First-principles data

Compound	Space group	System	observed	Theory	Remark	Result
CaMgSn2Al	I-4m2	fixed CaMgGa2Al cell	-	DFT-r2SCAN	-	mean distance to the nearest neighbour 2.762 Å; mean distance from the Sn site to its 5 nearest neighbours 2.630 Å
In3PAs2	I-4m2	-	In3PAs2 (alloy, F-43m): band gap = 0.7 eV (0 K, transmission edge and photoluminescence)	MN15	-	computed band gap 1.60 eV
Hf4TiVN4	Cm	-	-	PBEsol+DMFT	-	largest lasting moment of a d shell in the paramagnet 0.415 μB; largest instantaneous moment of a d shell 1.870 μB; mass enhancement of the quasiparticles 1.237
InB6As3Sb4	R3m	-	-	MGGAC	-	density of states within about 0.4 eV of the Fermi level 0.136 states/eV per atom
Fe13Ni	Amm2	-0.75% equibiaxial strain in (100)	-	DFT-PBEsol	doubtful	magnetic moment 0.11 μB/atom
Zr3Rh	Pm-3n	-	-	PET-OMat-S (machine-learned potential)	without LO-TO splitting	highest zone-center phonon 233 cm-1
Cs2PbHgCl6	Fm-3m	-1.2% uniaxial strain along [111]	-	PET-MAD-S 1.6+D3(BJ) (machine-learned potential)	-	energy relative to the unstrained cell 0.362 meV/atom; uniaxial stress, positive in tension -0.293 GPa
BaLa2MgS5	I4/mcm	+1% [110] uniaxial strain	-	DFT-r2SCAN	-	volume 25.1 Å³/atom
Ag2FeSe2O6	R-3m	-	-	DFT-r2SCAN	not the ground state; without LO-TO splitting	highest zone-center phonon 755 cm-1
ordered Cd0.5Hg0.5S0.5Se0.5	P222_1	-	-	Stillinger-Weber (force field)	-	energy relative to the Pmm2 order 0.067 meV/atom
SrCuS2	P4/mmm	-	-	DFT (LDA)	doubtful: it includes the strain energy of another functional's geometry	formation energy -1.17 eV/atom
Fe7Ni3	C2/m	-	-	DFT-PBEsol	-	formation energy 0.04 eV/atom
Sc5PtAg4	P4/mmm	-	-	PET-OMat-S (machine-learned potential)	-	formation energy -0.48 eV/atom
tetragonal CsO2	-	(001) in-plane biaxial strain of +2.4%, no out-of-plane cell relaxation	-	PET-OMat-S (machine-learned potential)	-	energy relative to the unstrained cell 4.158 meV/atom; mean in-plane stress, positive in tension 0.992 GPa
K3SiH7	P4/mbm	-	-	DFT-r2SCAN	-	computed band gap 3.53 eV
Rh2Pt4In7Sn	Pm	under uniaxial strain of +1.6% in the [100] direction, other dimensions fixed	-	r²SCAN+SOC	-	computed band gap 0.00 eV
XeCl4	I4/m	P = 4 GPa	-	r²SCAN+D3(BJ)	-	computed band gap 1.29 eV
ordered Al0.5Ga0.5N	P-3m1	-	-	DFT (LDA)	-	computed smallest direct gap 2.065 eV
Co2Pt2Ni3Al7	P4/mmm	+1% equibiaxial strain in (001)	-	DFT-PBEsol	-	volume 12.4 Å³/atom
MgPt4Ag	F-43m	-	-	DFT-PBEsol	-	longitudinal speed of sound in a polycrystal 4.327 km/s; transverse speed of sound in a polycrystal 2.175 km/s; elastic Debye temperature 283.3 K
C4H20B4Cl2N2O6	P-1	-	-	HSE06+D3	-	computed smallest direct gap 5.457 eV
LuOBr	Pmmn	-	-	HSE06+D3(BJ)	-	computed band gap 5.71 eV
CaCuF6	C2/m	-	-	WC	doubtful: the run may have ended in a false, metastable or unconverged electronic or spin state	magnetic moment 0.00 μB/atom
Rb2MgMnF6	Fm-3m	FM spin arrangement	-	DFT-HSE06	-	computed band gap 5.94 eV